DFT results

With DFT (PBEsol), we obtain for RuCoNiSi6 (I4mm) a density of states N(E) averaged over approximately EF ± 0.2 eV of 0.395 states/eV per atom.

Calculations on AlAsGa₂P₂ (P3m1, #156) with r2SCAN meta-GGA yield an electron band mass of 0.13 m₀.

With DFT (PBEsol), we obtain for TiNb4C2N3 (R-3m) (at 2.5 GPa) (remark: doubtful) a density of states N(E) averaged over approximately EF ± 0.2 eV of 0.378 states/eV per atom.

With rSCAN, we obtain for a 2D slab of InS (+0.5% in-plane biaxial strain) an ionization energy of 6.01 eV.

With DFT (PBEsol), we obtain for monoclinic BiO₃Sr (+3% equibiaxial strain in (001)) an E(ε) − E(0) of 18.52 meV/atom and an avg. in-plane stress (+ = tension) of 6.448 GPa.

Calculations on CuFeMgMo (P4mm, #99) with PET-OMat-S (machine-learned potential) yield a formation energy per atom of 0.28 eV/atom.

With PW91, we obtain for Heusler Co₂MnSi (lattice parameters set to MnCo₂Ge values) a density of states N(E) averaged over approximately EF ± 0.2 eV of 0.312 states/eV per atom, a mean carrier speed at the Fermi energy of 5.111 10⁵ m/s, a spin polarization near the Fermi level of 99.38 % and a largest atomic spin magnetic moment of 3.114 μ_B. When unstrained Co2MnSi (Heusler, Fm-3m) is measured, the ordered moment is 3.57 μB (for Mn).

With rev-vdW-DF2, we obtain for MgO₂Sn (P4mm, #99) (remark: without LO-TO splitting) a highest Γ-point phonon frequency of 599 cm^-1.

Calculations on Sn3SSe2 (P-3m1) with vdW-DF-C09 yield a min. optical phonon freq. at Γ (imag. as negative) of 45.59 cm^-1.

Calculations on cubic Co₃O₄ with DFT (PBE) (remark: not the ground state) yield a length of lattice vector a of 8.101 Å, a theoretical density of 6.018 g/cm^3 and a mean nearest-neighbour distance of 1.928 Å. In experiments on it, a = 8.083 Å (spinel) and the density is 6.07 g/cm³ (288 to 298 K).

Calculations on CN₂Ti₃ (C2/m, #12) with DFT-LDA yield a density of states N(E) averaged over approximately EF ± 0.4 eV of 0.358 states/eV per atom.

Calculations on Ta2O5 (I4/mmm) with r2SCAN meta-GGA yield an energy relative to the Pmm2 phase of 135.0 meV/atom.

Calculations on D022 Al₃Ti (I4/mmm, #139) (-3% equibiaxial strain in (001)) with DFT (PBEsol) yield a strain perpendicular to the (001) plane of 1.273 %.

With DFT (PBE), we obtain for HfLa₂O₆Pb (R3̄, #148) (+1.5% equibiaxial strain in (0001)) a strain perpendicular to the (0001) plane of -0.839 %.

Calculations on SeS2 (C2) (-2% biaxial strain in the (010) plane) with PET-MAD-S 1.6+D3(BJ) (machine-learned potential) (remark: doubtful: it relaxed to a cell whose proportions differ from the given one's by over 8%) yield an average volume per atom of 25.8 Å³/atom.

With DFT (PBE), we obtain for In4TeSe2S (Fmm2) (-2% biaxial strain in the (001) plane) an average volume per atom of 29.4 Å³/atom.

Calculations on AlBiInP (R3m, #160) with DFT (PBEsol) yield a theoretical density of 5.574 g/cm^3, a mean nearest-neighbour distance of 2.506 Å, a length of lattice vector a of 4.322 Å, a unit cell dimension c of 21.09 Å and an average distance from the Bi site to its 4 nearest neighbors of 2.740 Å.

Calculations on RuSi2 (Fm-3m) (on the lattice of NiSi2) with PET-OMat-S (machine-learned potential) (remark: without LO-TO splitting) yield a highest Γ-point phonon frequency of 369 cm^-1.

With r2SCAN+rVV10, we obtain for Sr2BiTaO6 (Pmm2) (on the lattice of Ca2BiTaO6) an electron band mass of 2.53 m₀.

Calculations on AlAsGaN (Pmm2, #25) (lattice parameters set to GaAlNP values) with DFT-LDA yield a calculated E_gap of 0.00 eV.

With r2SCAN meta-GGA, we obtain for Br₄LiSc (Cmmm, #65) a mh* (harmonic average over directions) of 1.279 m₀.

Calculations on O₄SnTi (I4₁md, #109) with DFT (PBE) (remark: without LO-TO splitting) yield a highest Γ-point phonon frequency of 730 cm^-1.

Calculations on CuGaLa₂ (P4/mmm, #123) with revPBE+D3(BJ) (remark: doubtful: it includes the strain energy of another functional's geometry) yield a formation energy per atom of -0.29 eV/atom.

With DFT (PBEsol), we obtain for In2O3 (Fdd2) an average volume per atom of 12.3 Å³/atom. In experiments on In2O3 (R-3c), the volume is 12.61 Å³/atom (diffraction).